crystal, symmetry, functional, enthalpy of formation [eV/atom], measured
tetragonal Ti2Zn3Al3 intermetallic, "P4mm, no. 99", r²SCAN, -0.4, -
rhombohedral La2N (lanthanum nitride), "R-3m, no. 166", optB86b-vdW, -1.0, -
orthorhombic Sr3GeO, "Pnma, no. 62", r²SCAN, -1.6, -
monoclinic Sr2AuTaO6 (strontium gold tantalum oxide), "P2_1/m, no. 11", r²SCAN, -2.5, -
monoclinic BaAgBiSe3 (barium silver bismuth selenide), "P2_1/c, no. 14", HSE06, -1.0, -
monoclinic SiS2, "P2_1/c, no. 14", vdW-DF-cx, -0.7, SiS2 (Ibam): formation enthalpy = -250.6 kJ/mol (298 K)
cubic Sr4MgIn3 intermetallic, "Im-3m, no. 229", r²SCAN, -0.4, -
tetragonal Cu2ZnGeTe4, "I-42m, no. 121", r2SCAN+rVV10, -0.2, -
tetragonal La4Pb2O (lanthanum lead oxide), "I4/mmm, no. 139", r²SCAN, -1.4, -
cubic Cu4(SO4)Te, "P2_13, no. 198", r²SCAN, -0.7, -
Ho3CrO6, R-3, r²SCAN, -3.6, -
tetragonal Ti5ON4, "I4/m, no. 87", r²SCAN, -2.1, -
orthorhombic Cs7O2I3, "Cmmm, no. 65", r2SCAN+rVV10, -1.5, -
orthorhombic Y3Ag intermetallic, "Pnma, no. 62", r2SCAN+rVV10, -0.1, -
YCuTe2, P3m1, r²SCAN, -1.1, -
orthorhombic Zr2TiN (zirconium titanium nitride), "Immm, no. 71", r²SCAN, -1.0, -
Pr4Cu2O7, C2/m, r2SCAN+rVV10, -2.9, -
rhombohedral MgMnN2 (magnesium manganese nitride), "R-3m, no. 166", r²SCAN, -0.9, -
InAsTe3, P21/m, HSE06, -0.1, -
Zr3Si, P42/n, r²SCAN, -0.6, "formation enthalpy = -52 kcal/mol (single crystal, 298.15 K)"
rock-salt NpN, -, r²SCAN, -1.6, "formation enthalpy = -305 kJ/mol (298.15 K, assessed value, from vaporisation data near 2000 K, vapour pressure measurements)"
La2NiZn, P21/m, r²SCAN, -0.3, -
monoclinic BaPd2S4 (barium palladium sulfide), "P2_1/m, no. 11", r²SCAN, -0.8, -
trigonal Pt5Ag7 intermetallic, "P-3m1, no. 164", r2SCAN+rVV10, -0.1, -
monoclinic K2Zn3S4 (potassium zinc sulfide), "P2/c, no. 13", r²SCAN, -1.1, -
tetragonal Ho4H9 (holmium hydride), "I4/mmm, no. 139", r²SCAN, -0.8, -
orthorhombic Ti4BN2, "Cmcm, no. 63", r²SCAN, -1.4, -
tetragonal Li2HgSiTe4, "I-42m, no. 121", r²SCAN, -0.5, -
tetragonal Cu2CdO4 (copper cadmium oxide), "I4_1/a, no. 88", r2SCAN+U+rVV10, -0.9, -
alpha-SrSiO3, C2/c, r2SCAN+rVV10, -3.3, "formation enthalpy = -1633.9 kJ/mol, or -3.3868 eV/atom (298 K)"
tetragonal SiSe2, "P4_2/nmc, no. 137", r2SCAN+rVV10, -0.4, "SiSe2 (Ibam): formation enthalpy = -0.61 eV/atom (298 K, thermochemical tables)"
monoclinic Rb2OsO2F4, "C2/m, no. 12", rev-vdW-DF2, -2.2, -